Simulation summary

We ran PBEsol on a Mn_V center in orthorhombic NbVO5 (space group Pnma, #62) (sublattice concentration 1/4) and found that its net spin moment of the cell is 2 μB and its largest spin moment on one atom is 1.270 μB.
We ran HSE06 on monoclinic ZrNi2In5 (space group C2/m, #12) and found that its density of states within about 0.4 eV of the Fermi level is 0.269 states/eV per atom.
We ran r2SCAN+D3(BJ) on a Ge_Ti^{0} center (14-fold site) in hexagonal Ti6IrGe2 (space group P-62m, #189) (supercell of 27 atoms) and found that its density of states within about 0.4 eV of the Fermi level is 0.845 states/eV per atom.
We ran BEEF-vdW on a (010)-cut slab of Cs4PtO4 (~13 Å thick, indexed on the ordered crystal's axes, outermost O replaced by Se) and found that its work function is 4.07 eV.
We ran SCAN on a Br_O center (next to 1 Ge and 2 Si) in orthorhombic GeSiO4 (space group Cmmm, #65) (sublattice concentration 1/16) and found that its net spin moment of the cell is 0.971 μB and its largest spin moment on one atom is 0.383 μB.
When a (110) slab of orthorhombic HfV2P (space group Cmcm, #63) (12.6 Å thick) is calculated with r2SCAN, the mean distance to the nearest neighbour is 2.423 Å, the distance between the film's outermost nuclei is 11.37 Å and the shortest distance between two atoms is 2.291 Å.
We ran PBEsol on a (11-20) slab of rhombohedral Ga3AlP2Sb2 (space group R3m, #160) (4.1 Å thick) and found that its surface energy is 0.48 J/m2.
When orthorhombic GaO (space group Immm, #71) is calculated with r2SCAN+D3(BJ), the calculated band gap is 2.49 eV.
We ran PBEsol+DMFT on orthorhombic Ti4GeN2O (space group Amm2, #38) and found that its largest lasting moment of a d shell in the paramagnet is 0.106 μB, its largest instantaneous moment of a d shell is 1.541 μB and its mass enhancement of the quasiparticles is 1.217.
When a (110) slab of tetragonal Sc5Co4Pd (space group P4/mmm, #123) (4.3 Å thick) is calculated with r2SCAN, the surface energy is 1.62 J/m2.
We ran r2SCAN+rVV10 on monoclinic CrRu2 (space group C2/m, #12) and found that its volume is 12.8 Å³/atom.
We ran PBEsol on a V_Cu^{0} center in orthorhombic CuCoNiO4 (space group Imma, #74) (supercell of 28 atoms) and found that its net spin moment of the cell is 1 μB and its largest spin moment on one atom is 0.201 μB.
In experiments on undoped CaSnN2 (R-3m), the band gap is 2.3 eV (UV-vis diffuse reflectance). We ran r2SCAN on a V_Sn^{0} center in rhombohedral CaSnN2 (space group R-3m, #166) (supercell of 28 atoms) and found that its calculated widest gap near the Fermi level is 1.406 eV and its calculated gap between filled and empty levels is 0.000 eV.
When a (101) slab of ThCr2Si2-type RbCo2Se2 (11.0 Å thick) is calculated with r2SCAN, the mean distance to the nearest neighbour is 2.606 Å, the distance between the film's outermost nuclei is 10.33 Å and the shortest distance between two atoms is 2.342 Å.
We ran r2SCAN on orthorhombic Ta2TiC3 (space group Pmmm, #47) and found that its density of states within about 0.4 eV of the Fermi level is 0.299 states/eV per atom.
We ran PBEsol on a Bi_Se center (site 1 of 3) in monoclinic WMo3Se6Te2 (space group Cm, #8) (sublattice concentration 1/12) (remark: doubtful: the moment doesn't fit the electron count, so bands are partly filled on this k-mesh) and found that its calculated widest gap near the Fermi level is 0.671 eV and its calculated gap between filled and empty levels is 0.000 eV.
When orthorhombic Mn3Fe6SiGe2 (space group Immm, #71) is calculated with r2SCAN, the net moment is 1.36 μB/atom.
We ran r2SCAN on a (010) slab of orthorhombic Pd3Cu2In (space group Cmmm, #65) (12.3 Å thick) and found that its density of states within about 0.2 eV of the Fermi level is 0.272 states/eV per atom.
When a C_N center in hexagonal Sc3GeN2 (space group P63/mmc, #194) (sublattice concentration 1/12) is calculated with r2SCAN, the density of states within about 0.4 eV of the Fermi level is 0.212 states/eV per atom.
When Te substituting for Br in a sheet of LuOBr (12.5% Te) is calculated with LAK, the calculated widest gap near the Fermi level is 2.234 eV and the calculated gap between filled and empty levels is 0.000 eV.
When V8Ni (space group I4/mmm) is calculated with MACE-MPA-0 (machine-learned potential), the volume is 13.1 Å³/atom.
When a freestanding sheet of rhombohedral TaVMo2O11 (space group R3m, #160) (1 layer thick) is calculated with HSE06+D3 (remark: doubtful), the ionization energy is 9.90 eV.
We ran r2SCAN on the (100) surface of SrCuGaN (space group P4/nmm) (7.5 Å film) and found that its calculated band gap is 0.00 eV.
When the (100) surface of Cs3TaO4 (space group I-42m) (6.1 Å film) is calculated with r2SCAN, the ionization energy is 4.01 eV.
We ran MS-PBEl on the (0001) surface of Cu3In (space group P63/mmc) (10.7 Å film) and found that its density of states within about 0.2 eV of the Fermi level is 0.353 states/eV per atom.
When a (110) slab of orthorhombic TiSe (space group Pnma, #62) (9.0 Å thick) is calculated with PBEsol, the work function is 3.99 eV.
When the (110) surface of TaPd (space group P4/nmm) (9.3 Å film) is calculated with PBEsol, the work function is 4.65 eV.
We ran r2SCAN on ZrTiAg8 (space group C2/m) and found that its energy of formation is 0.02 eV/atom.
We ran PBEsol on a (110) slab of tetragonal MgRuGa (space group I4mm, #107) (11.2 Å thick) and found that its work function is 4.25 eV.
When chalcopyrite ZnGeSb2 is calculated with HISS (remark: doubtful), the mean electron mass is 0.05 m_e.
We ran PBEsol on a neutral S-on-Te antisite in SnGeSTe (space group Pm) (32-atom cell, from the pure elements) and found that its defect formation energy is -0.48 eV.
When a (110) slab of triclinic RbSnCl2I (space group P-1, #2) (9.2 Å thick) is calculated with MACE-MPA-0 (machine-learned potential), the surface energy is 0.06 J/m2.